First-principles data

LaLuSe3 (No. 62) by DFT-HSE06 => V/N 27.6 Å3/atom
palladium sulfide (No. 194), +2% biaxial strain in the (0001) plane by DFT-r2SCAN => V/N 16.6 Å3/atom; vs measured: unstrained PdS (P42/m): volume 17.08 Å³/atom (diffraction)
TaCr2C (No. 65) by DFT-r2SCAN => V/N 11.8 Å3/atom
CH7N7O4 (No. 7) by rVV10 (remark: doubtful: the cell isn't fully relaxed) => V/N 9.0 Å3/atom; vs measured: volume 9.59 Å³/atom (293 K, diffraction)
AgCuF6 (P312) by PET-MAD-S 1.6 (machine-learned potential) => V/N 12.1 Å3/atom
Pb2SnS3 (No. 71) by DFT-r2SCAN => V/N 26.0 Å3/atom
Hf4CrC2N3 (No. 107) by DFT-r2SCAN (remark: not the ground state) => V/N 11.5 Å3/atom
Hf12Te3S (No. 1) by CHGNet 0.3.0 (machine-learned potential) => V/N 21.4 Å3/atom
Ti3VTe6 (No. 148) by HISS => V/N 27.5 Å3/atom
hexagonal boron nitride by r2SCAN+rVV10 => V/N 8.8 Å3/atom; vs measured: volume 9.04 Å³/atom (diffraction)
HfNi4S4 (No. 121) by DFT-HSE06 => V/N 16.4 Å3/atom
NbNi3 (No. 166) by SevenNet-l3i5 (machine-learned potential) => V/N 12.4 Å3/atom; vs measured: NbNi3 (Pmmn): volume 12.32 Å³/atom (diffraction)
Pt2Zn4AlSi (No. 187) by DFT-PBEsol => V/N 15.1 Å3/atom
dimagnesium carbide (No. 225) by PET-OMAD-S (machine-learned potential) => V/N 13.3 Å3/atom
RhPdAs (No. 129), -0.8% uniaxial strain along [100] by PET-OMat-S (machine-learned potential) => V/N 15.9 Å3/atom
Cd3STe2 (No. 44), -2% biaxial strain in the (001) plane by r2SCAN+rVV10 => V/N 30.8 Å3/atom
Ca3Au2Mg2Sb4 (P-3m1) by DFT-PBEsol => V/N 26.2 Å3/atom
Sr2SiCN4 (No. 12), -1.6% biaxial strain in the (001) plane by MACE-MPA-0 (machine-learned potential) => V/N 19.0 Å3/atom
PtIrGeSi (No. 6), +1.5% biaxial strain in the (010) plane by PET-OMAD-S (machine-learned potential) => V/N 15.2 Å3/atom
Al2SeSCl2 (Pm) by PBEsol+D3(BJ) => V/N 23.2 Å3/atom
Ti3Ni4Ge2Si2 (No. 71), -1% biaxial strain in the (001) plane by DFT-r2SCAN => V/N 13.0 Å3/atom
strontium stannate (No. 74) by MACE-MPA-0 (machine-learned potential) => V/N 13.7 Å3/atom; vs measured: SrSnO3 (Pnma): volume 13.13 Å³/atom (diffraction)
TaIr (No. 51) by DFT-HSE06 => V/N 15.8 Å3/atom; vs measured: volume 15.47 Å³/atom (diffraction)
Y4Zn4AlPb (No. 83), -1.6% biaxial strain in the (100) plane by DFT-r2SCAN => V/N 21.9 Å3/atom